First-principles data

According to SevenNet-0 (machine-learned potential), C2N2Ti3V (P4/mmm, tetragonal) has a mean atomic volume of 9.6 Å^3/atom.
According to DFT (r2SCAN), delafossite CuLaO2 has a mean atomic volume of 18.1 Å^3/atom. In the lab, CuLaO2 (R-3m) shows a volume of 18.10 Å³/atom (diffraction).
According to TM, CuPdScSn (F-43m, cubic) has a mean atomic volume of 16.6 Å^3/atom.
According to DFT (r2SCAN), Al2Cu4HfSr (P-6m2, hexagonal) has a mean atomic volume of 17.7 Å^3/atom.
At the DFT (r2SCAN) level, K2NiF4-type Ca2O4Si (+2% isotropic strain within the (100) plane) shows a mean atomic volume of 10.9 Å^3/atom. Experiment gives unstrained Ca2O4Si (P21/c) a volume of 12.32 Å³/atom (diffraction).
At the DFT (LDA) level, HfTiO4 (P21/m) shows a mean atomic volume of 10.3 Å^3/atom.
At the HISS level, Al3PtTi2 (R-3m, rhombohedral) shows a mean atomic volume of 15.4 Å^3/atom.
At the DFT (r2SCAN) level, Mg2Si3 (Pnnm, orthorhombic) shows a mean atomic volume of 19.2 Å^3/atom.
According to HISS, C2N2TaTi3 (I4/mmm, tetragonal) has a mean atomic volume of 9.8 Å^3/atom.
According to optB88-vdW, LaLiRhSb (F-43m, cubic) has a mean atomic volume of 20.6 Å^3/atom.
According to hybrid DFT (HSE06), chalcopyrite As2CdSi has a mean atomic volume of 24.0 Å^3/atom.
According to LAK, GeSiW (F222, orthorhombic) has a mean atomic volume of 14.4 Å^3/atom.
According to MS2, AuNb (P4/mmm, tetragonal) has a mean atomic volume of 17.1 Å^3/atom.
At the DFT (LDA) level, Al2Ga2N3As (P3m1) shows a mean atomic volume of 13.1 Å^3/atom.
At the r2SCAN+SOC level, SrCaNI (P-3m1) shows a mean atomic volume of 24.8 Å^3/atom.
According to DFT (LDA), 1T-PtS2 (P = 1.5 GPa) (remark: doubtful: it relaxed to a cell whose proportions differ from the given one's by over 8%) has a mean atomic volume of 16.3 Å^3/atom. In the lab, PtS2 (P-3m1) at ambient pressure shows a volume of 18.26 Å³/atom (diffraction).
According to MACE-MPA-0+D3(BJ) (machine-learned potential), La2Y2O4TeSe (Amm2) has a mean atomic volume of 19.4 Å^3/atom.
At the r2SCAN+SOC level, Rh6VW (P-6m2, hexagonal) shows a mean atomic volume of 13.7 Å^3/atom.
At the DFT (LDA) level, Al2C (P-3m1, trigonal) shows a mean atomic volume of 12.0 Å^3/atom.
At the hybrid DFT (HSE06) level, Mg3Pt2Au (P4/mmm) (+1.5% biaxial strain in the (110) plane) shows a mean atomic volume of 16.4 Å^3/atom.
According to hybrid DFT (HSE06), rock-salt InP (-2.25% uniaxial strain parallel to [111]) has a mean atomic volume of 20.4 Å^3/atom. Experiment gives unstrained InP (F-43m) a volume of 25.27 Å³/atom (diffraction).
According to vdW-DF2, Ga5IrLa (P4/mmm, tetragonal) has a mean atomic volume of 22.6 Å^3/atom.
According to r2SCAN-L, As4Ga3In (Amm2, orthorhombic) has a mean atomic volume of 25.8 Å^3/atom.
At the r2SCAN+SOC level, Ti4C3N (Cmmm) shows a mean atomic volume of 10.0 Å^3/atom.
At the PBEsol+D3 level, CdGeIn2N4 (I-42m, tetragonal) shows a mean atomic volume of 14.3 Å^3/atom.
According to DFT-PBEsol, Cd8Se5Te3 (P3m1, trigonal) has a mean atomic volume of 30.3 Å^3/atom.
At the DFT (r2SCAN) level, CN2Na2 (C2/m, monoclinic) shows a mean atomic volume of 12.7 Å^3/atom.
At the r2SCANh+SOC level, Cu2Sc2STe3 (C2) shows a mean atomic volume of 23.4 Å^3/atom.
According to hybrid DFT (HSE06), InGeSb (Cm) has a mean atomic volume of 24.8 Å^3/atom.
At the AM05 level, MgSe3Sn2TeZn (Cm, monoclinic) shows a mean atomic volume of 27.1 Å^3/atom.
According to HSE06+D3(BJ), Hf4S6Se4Ti (P3m1, trigonal) has a mean atomic volume of 21.6 Å^3/atom.
According to hybrid DFT (HSE06), Al2GaN4Sc (P2/m, monoclinic) has a mean atomic volume of 9.3 Å^3/atom.